DFT results

With LDA, we obtain for a sheet of InTe (P-6m2) (1 layer) an electron effective mass m* of 0.14 m0.
With PBEsol, we obtain for CdMnSeTe (#160) (remark: not the ground state) a magnetic moment of 1.25 μB/atom.
Calculations on a neutral N vacancy (site 1 of 2) in beta-Si3N4 (P63/m) (28-atom cell) with HSE06 (remark: doubtful) yield a net spin magnetization integrated over the cell of 0.000 μB and a highest spin magnetic moment among all atomic sites of 0.000 μB.
Calculations on a (110) slab of rock salt InSe (#225) (6.3 Å thin film) with PW91 yield a vacuum work function of 4.57 eV. As measured, InSe (R3m) has a work function of 4.5 eV ((001) face, XPS secondary-electron cutoff).
Calculations on a Li atom occupying a Ge lattice site in ScGeSbTe4 (#160) (site fraction 1/4) with rev-vdW-DF2 yield a substitution energy of -0.85 eV.
With PET-OMAD-S (machine-learned potential), we obtain for a (0001) slab of hcp Ag (#194) (11.8 Å thin film) a γ_surf of 0.97 J/m^2. As measured, Ag (Fm-3m) has a mean surface energy of 1.14 J/m².
With PBEsol, we obtain for a neutral Ge interstitial in GeSi2N4 (Pm) (42-atom cell, from the pure elements) a defect formation energy of 5.01 eV.
With PBE, we obtain for a freestanding sheet of C (remark: doubtful) a vacuum work function of 4.25 eV.
Calculations on the (110) surface of ZrPtSi (F-43m) (10.8 Å film) with LDA (remark: doubtful: it includes the strain energy of another functional's geometry) yield a γ_surf of 2.39 J/m^2.
Calculations on the (110) surface of β-Y2Si2O7 (C2/m) (5.4 Å film) with PBEsol yield an electron affinity χ of 2.42 eV.
With r2SCAN, we obtain for WMoO6 (#103) (remark: doubtful) a harmonic mean of the directional hole effective masses of 1.777 m0.
With PBEsol, we obtain for a freestanding sheet of VS2 (#164) (1-layer) (remark: doubtful: it includes the strain energy of another functional's geometry) a ΔE_f of -0.93 eV per atom.
Calculations on a freestanding sheet of HfZrS4 (#10) (2L) with LDA yield a theoretical bandgap of 0.88 eV.
With r2SCAN, we obtain for an Al atom occupying a Ge lattice site (site 2 of 5) in Ge9Si (#119) (site fraction 1/27) a lattice parameter a of 3.992 Å, a cell length c of 28.34 Å, a mean distance between the dopant and its 4 nearest neighbours of 2.456 Å and a per-atom volume change ΔV/V_0 of 0.393 %.
With PBEsol, we obtain for the (100) surface of TaW (Cmmm) (4.8 Å film) (remark: doubtful) an electronic density of states near the Fermi level (within about 0.2 eV) of 1.312 states/eV per atom.
Calculations on Si6Sn5Ge (P31m) with SevenNet-l3i5 (machine-learned potential) yield a modulus of rigidity (Hill average) of 26.35 GPa, an E_VRH of 67.05 GPa, a Γ-point frequency of the computational cell's topmost phonon branch of 320.3 cm^-1, a formation energy referenced to the P63mc phases of SiSn and SiGe of 27.41 meV/atom, a Hill-averaged Poisson ratio of 0.272 and an empirical-model Hv of 3.978 GPa.
With PBE+D3(BJ), we obtain for Hf2Se3S (#164) a modulus of rigidity (Hill average) of 27.08 GPa, an E_VRH of 65.35 GPa, a C11 of 126.2 GPa, a C12 of 24.19 GPa, a C13 of 8.50 GPa and a C33 of 45.00 GPa.
Calculations on the (001) surface of orthorhombic PtSi (Pnma) (6.0 Å film) with r2SCAN yield a vacuum work function of 4.82 eV. Measurements on PtSi (Pnma) find a work function of 4.97 eV.
Calculations on Al2AsSb (#115) with PBEsol yield a cell volume per atom of 25.9 Å³ per atom.
Calculations on Pd4SnPbGe2 (#9) with PET-OMAD-S (machine-learned potential) yield a compression modulus of 116 GPa.
With BLYP, we obtain for Sb2STe2 (#160) a harmonic mean of the directional hole effective masses of 0.140 m0.
Calculations on a Br atom occupying an I lattice site in rock salt RbI (#225) (site fraction 1/16) with MACE-MPA-0 (machine-learned potential) yield a substitution energy of -0.46 eV.
Calculations on a neutral O interstitial defect in cubic perovskite CsCaF3 (#221) (35-atom cell, μ_i = μ_i(pure element)) with PBE+D3(BJ) (remark: doubtful: it includes the strain energy of another functional's geometry) yield a defect formation energy of 2.58 eV.
Calculations on a (11-20) slab of In3Ga2P4As (#160) (6.2 Å thin film) with PBEsol yield a VBM depth below vacuum of 5.15 eV.